Calculated properties

compound	symmetry	functional	result	expt.
CaLaZnSn	F-43m	r²SCAN	unscreened plasma energy of free electrons 4.11 eV; lowest plasmon 11.89 eV; sunlight absorbed by an opaque piece 44 %; daylight through a 10 nm film 20 %; mean interband ε2 from 800 to 2500 nm 20	-
triclinic MnNpO5Pb	P-1, no. 2	r2SCAN+U	electron density of states mass 4.0 m_e; effective density of conduction states at 300 K 2e+20 per cm³; distance to the next conduction band of its spin 0.01 eV; distance to the conduction bottom of the other spin 0.29 eV; hole mass 6.3 m_e; hole density of states mass 5.6 m_e	-
cubic CaLa3Pd4	Im-3m, no. 229	r²SCAN	nearest neighbours (Ca–Pd) 3.14 Å; nearest neighbours (La–Pd) 3.14 Å	-
Sr3LaSi8	P-4m2	r²SCAN	elastic constant (C11) 104 GPa; elastic constant (C12) 39.8 GPa; elastic constant (C13) 31.0 GPa; elastic constant (C33) 177 GPa; elastic constant (C44) 47.6 GPa; elastic constant (C66) 43.5 GPa	-
rhombohedral FeH6Th	R-3m, no. 166	r²SCAN	distance to the next valence band 0.14 eV	-
TlNiMnSe3	P21/m	r²SCAN	mean Bader basin volume (Tl) 30.4 Å³; mean Bader basin volume (Ni) 12.4 Å³; mean Bader basin volume (Mn) 11.0 Å³; mean Bader basin volume (Se) 28.7 Å³	-
rhombohedral Mn3Se6Ti	R3, no. 146	r²SCAN	electrons per atom (filled shells, Mn 3d) 5.3; band centre from the Fermi level (filled shells, Mn 3d) -3.59 eV; electrons per atom (filled shells, Ti 3d) 2.6; band centre from the Fermi level (filled shells, Ti 3d) -2.75 eV; electrons per atom (filled shells, Se 4p) 4.7; band centre from the Fermi level (filled shells, Se 4p) -3.14 eV	-
LiPaVS4	Imma	r²SCAN	energy above hull 0.0 meV/atom; cohesive energy 5.13 eV/atom; density 4.64 g/cm³; formation energy with spin-orbit coupling -1.649 eV/atom	-
triclinic C6H5Cl3Se	P-1, no. 2	r2SCAN+rVV10	volume 13 Å³ per atom	volume = 13.81 Å³/atom (203 K, diffraction)
LaCu4Al2	I4/mmm	r²SCAN	colour CIELAB (L*) 80; colour CIELAB (a*) -1; colour CIELAB (b*) -2; colour CIELAB (C*) 2	-
monoclinic CaNSr	C2/m, no. 12	r2SCAN+rVV10	interband ε2 (3 eV) 4.7; interband ε2 (5 eV) 3.1	-
orthorhombic GaSiY2	Amm2, no. 38	r²SCAN	mean Bader basin volume (Y) 17.5 Å³; mean Bader basin volume (Ga) 27.1 Å³; mean Bader basin volume (Si) 29.1 Å³	-